First-principles data

Task: estimate the MVS result for BaCuAs2 (Cmcm, orthorhombic).
Answer: density of states within about 0.2 eV of the Fermi level 0.275 states/eV per atom

Q: What does PBEsol give for ordered Sn0.25Ge0.5Si0.25O2 (C2/m, monoclinic)?
A: The transverse speed of sound in a polycrystal is 4.672 km/s and the elastic Debye temperature is 726.5 K.

Task: estimate the PET-OMAD-S+D3(BJ) (machine-learned potential) result for Ag2CdSnTe4 (I-42m, tetragonal).
Answer: shear modulus (Hill average) 12.36 GPa, Young's modulus (Hill average) 34.20 GPa, elastic constant C11 58.12 GPa, elastic constant C12 44.47 GPa, elastic constant C13 44.13 GPa and elastic constant C33 59.16 GPa

Task: estimate the MACE-MPA-0 (machine-learned potential) result for Sc3Ag2Zn (P4/mmm, tetragonal).
Answer: volume 19.9 Å³/atom

Task: estimate the r2SCAN result for IrAu3 (Pm-3m, cubic) (on the lattice of IrPd3) (remark: doubtful).
Answer: phonon-limited resistivity at 300 K 8.0 μΩ cm

Q: What does TM give for hcp Ir (P63/mmc, hexagonal)?
A: The volume is 14.1 Å³/atom.
As measured, Ir (Fm-3m) has a volume of 14.15 Å³/atom (diffraction).

Task: estimate the rev-vdW-DF2 result for ZnGeSe2 (R3m).
Answer: mean electron mass 0.18 m_e

Q: What does r2SCAN give for Cs3Rb2CuSb2 (R-3m)?
A: The static permittivity is 12.6.

Q: What does PBEsol give for WNb2AlC2 (P3m1, trigonal)?
A: The energy of formation is -0.40 eV/atom.

Task: estimate the LDA result for ZnMoO4 (I41/a, tetragonal) (remark: doubtful: it relaxed to a cell whose proportions differ from the given one's by over 8%; without LO-TO splitting).
Answer: top optical phonon 845 cm-1
Measurements on ZnMoO4 (P2/c) find a highest zone-centre phonon of 878 cm⁻¹ (powder, FT-Raman).

Task: estimate the PBEsol result for LiZnPO4 (I-4, tetragonal) (-0.5% uniaxial strain along [100]).
Answer: computed smallest direct gap 5.115 eV

Task: estimate the HSE06 result for Mg2Y3Sn (P-3m1).
Answer: bulk modulus 52 GPa